Calculated properties

HSE03 run on tetragonal In1 Lu3 N4 [I4/mmm] finished: calculated smallest valence-to-conduction band gap at the same k-point = 1.629 eV
PBE run on rhombohedral As2 Co1 Mn1 V2 [R3m], -4.5% isotropic strain within the (11-20) plane finished: cell volume per atom = 13.3 Å³/atom
PBE+U run on orthorhombic B2 C5 Gd5 Re2 [Cmmm] finished: formation energy per atom = -0.20 eV atom⁻¹
r2SCAN run on trigonal Mo1 N2 Nb1 [P3m1] finished: N(E) within ~0.2 eV of EF = 0.562 states/eV per atom, average electron speed at the Fermi level = 3.316 10⁵ m/s
MACE-MPA-0+D3(BJ) (machine-learned potential) run on trigonal S4 Sn1 Ti1 [P3m1] (remark: without LO-TO splitting) finished: highest Γ-point phonon frequency = 358 cm^-1
GFN1-xTB (tight binding) run on GeSi7C8 [R3m], +1.6% biaxial strain in the (0001) plane finished: harmonic average of the effective mass of holes over crystal directions = 0.986 m_0
PBE run on orthorhombic Au2 Cd3 Ni3 [Pmmm], -0.8% isotropic strain within the (001) plane finished: lowest zone-center optical phonon frequency (negative if imaginary) = 55.65 cm^-1
PBE run on trigonal H1 P1 Sr2 [P3m1] finished: formation energy per atom = -0.79 eV atom⁻¹
GFN1-xTB (tight binding) run on hexagonal Mo1 S1 Se1 [P-6m2], -0.75% isotropic strain within the (0001) plane (remark: doubtful: it relaxed to a cell whose proportions differ from the given one's by over 8%) finished: lowest zone-center optical phonon frequency (negative if imaginary) = 19.62 cm^-1
HSE06@PBE run on tetragonal Al1 As3 Ga2 [I-4m2] finished: calculated energy band gap = 1.62 eV
r2SCAN run on monoclinic Ge2 Hf1 O8 Zr1 [P2], -0.5% isotropic strain within the (100) plane finished: calculated energy band gap = 4.16 eV
PBE run on hexagonal N6 Ta5 [P63/mcm], uniaxial strain ε = -0.5% along [11-20] finished: cell volume per atom = 11.2 Å³/atom; vs observed: unstrained N6 Ta5 (P63/mcm): volume = 10.92 Å³/atom (diffraction)
HSE06@PBE run on tetragonal N2 Sr2 Zn1 [I4/mmm], +2% biaxial (100) strain at constant perpendicular cell length finished: calculated smallest valence-to-conduction band gap at the same k-point = 1.594 eV
r2SCAN run on tetragonal Ca1 O6 Sr1 Zr2 [P4/mmm] (remark: doubtful) finished: formation energy per atom = -3.47 eV atom⁻¹
GLLB-SC run on orthorhombic Cd1 Pb5 S6 [Cmm2] finished: harmonic average of the effective mass of holes over crystal directions = 0.316 m_0
LDA run on B1 InN finished: ρ = 8.719 g/cm^3, mean nearest-neighbor separation = 2.306 Å, cell length a = 4.613 Å, average of the 6 shortest interatomic distances from the In site = 2.306 Å; vs observed: InN (wurtzite, P63mc): density = 6.88 g/cm³ (300 K)
PBEsol run on yavapaiite-type BaGeP2O8 [C2/m], -3% uniaxial strain along [100] finished: cell volume per atom = 12.8 Å³/atom; vs observed: unstrained BaGeP2O8 (C2/m): volume = 12.95 Å³/atom (293 K, diffraction)
PBEsol run on cubic ordered Hf0.5Zr0.5Mo2 [F-43m], pressure: 15 GPa finished: cell length a = 7.355 Å, ρ = 10.91 g/cm^3, mean nearest-neighbor separation = 2.750 Å, shortest bond length from Zr to its first coordination sphere = 3.049 Å, largest Zr–ligand distance in the first coordination shell = 3.185 Å, (V − V0)/V0 = -6.216 %
PBE run on ordered W0.5Mo0.5Se2, 2D form, biaxial strain ε∥ = +1% finished: electron effective mass m* = 0.40 m_0
rSCAN run on Cs3CoBr5 [I4/mcm], -2% biaxial strain in the (001) plane finished: largest atomic spin magnetic moment = 2.461 μB
PBE run on HfZr3Si8 [C222] finished: cell volume per atom = 16.5 Å³/atom
PBEsol run on monoclinic Al1 As3 In1 Tl1 [Cm] finished: formation energy per atom = -0.15 eV atom⁻¹
PBE+U run on cubic F6 Fe1 In1 K2 [Fm-3m] finished: largest atomic spin magnetic moment = 4.370 μB
vdW-DF-cx run on BN [P-6m2], +1.5% shear strain between [1-100] and [0001] (remark: doubtful: differences from other cells or methods may come from unequal k-meshes, smearings or other settings; without LO-TO splitting) finished: highest Γ-point phonon frequency = 1392 cm^-1; vs observed: unstrained BN (hexagonal, AA' stacking, P63/mmc): highest zone-centre phonon = 1367 cm⁻¹ (infrared spectroscopy)
PBE run on cubic perovskite RbMgF3 [Pm-3m] finished: cell volume per atom = 14.0 Å³/atom
PBE run on N1 Ti1 finished: cell volume per atom = 9.6 Å³/atom; vs observed: volume = 9.51 Å³/atom (diffraction)
rev-vdW-DF2 run on orthorhombic Ag1 Br1 Cl1 In1 [Amm2], uniaxial strain ε = -1.5% along [100] finished: harmonic average of the effective mass of holes over crystal directions = 0.782 m_0
HSE06@PBE run on trigonal Ge1 Hf2 O8 Zr1 [P3], pressure: 8 GPa finished: calculated smallest valence-to-conduction band gap at the same k-point = 6.056 eV
r2SCAN run on SnPtS2Se2, sheet finished: calculated smallest valence-to-conduction band gap at the same k-point = 1.756 eV
HSE06@PBE run on rhombohedral Ga2 La1 O6 Y1 [R32], pressure: 5 GPa finished: calculated smallest valence-to-conduction band gap at the same k-point = 5.416 eV
rigid-ion Morse (force field) run on Zn2SnSiO6 [R3] (remark: without LO-TO splitting) finished: highest Γ-point phonon frequency = 835 cm^-1
HSE06 run on cubic K2 Te1 [Fm-3m], pressure: 3 GPa finished: calculated energy band gap = 3.21 eV